Computed values

compound & space group & system & functional & remark & result & lab value \\
\hline
TiK2F6 & P-3m1 & - & PET-MAD-S 1.6 (machine-learned potential) & - & mean atomic volume 14.4 Å³/atom & volume = 14.63 Å³/atom (diffraction) \\
body-centered cubic Au & - & (001)-oriented surface, 5.0 Å thick film & EAM (force field) & - & specific surface energy 0.69 J m⁻² & Au (Fm-3m): mean surface energy = 1.4 J/m² (solid-vapor) \\
Pd4Se & P-42_1c & - & DFT (r2SCAN) & - & mean atomic volume 15.9 Å³/atom & - \\
Ga2Ta3 & P4/mbm & (100)-oriented surface, 6.9 Å thick film & DFT-PBE & - & density of states N(E) averaged over approximately E_F ± 0.2 eV 0.781 states/eV per atom & - \\
B3N2As & Cm & Be_B (3-fold site), site fraction 1/18 & mBJ & - & calculated largest E_g near the Fermi energy 1.506 eV; calculated HOMO-LUMO gap 0.000 eV & - \\
ZnCr2O4 & Fd-3m & neutral Zn vacancy, 28-atom cell & DFT-PBE & not the ground state & calculated largest E_g near the Fermi energy 0.903 eV; calculated HOMO-LUMO gap 0.000 eV & - \\
In3PAsSb & Imm2 & (100) surface, 8.9 Å film & SCAN & - & calculated minimum direct energy gap 0.793 eV & - \\
delafossite RhCuO2 & - & (11-20)-oriented surface, 4.6 Å thick film & PW91 & doubtful: the gap is so narrow that the bands may be crossed or inverted & calculated minimum direct energy gap 0.034 eV & - \\
SnSiGeN4 & Pm & - & optB86b-vdW & doubtful: it includes the strain energy of another functional's geometry & ΔE_mix vs. Pm SnGe2N4 and Pm SnSi2N4 -20.08 meV atom⁻¹ & - \\
Zn2MgO3 & P3m1 & neutral Zn_Mg (site 1 of 2), 36-site supercell, all Δμ = 0 relative to the elemental phases & revPBE & doubtful: it includes the strain energy of another functional's geometry & formation energy E_f 2.23 eV & - \\
Cu2Ru4Ta3Ti3 & P-3m1 & neutral Vac_Ti (8-fold site), supercell of 36 atoms & DFT-PBE & - & density of states N(E) averaged over approximately E_F ± 0.4 eV 0.572 states/eV per atom & - \\
W2CaBaO8 & I-4 & - & DFT-PBEsol & doubtful & m_h* (harmonic average over directions) 2.374 mₑ & - \\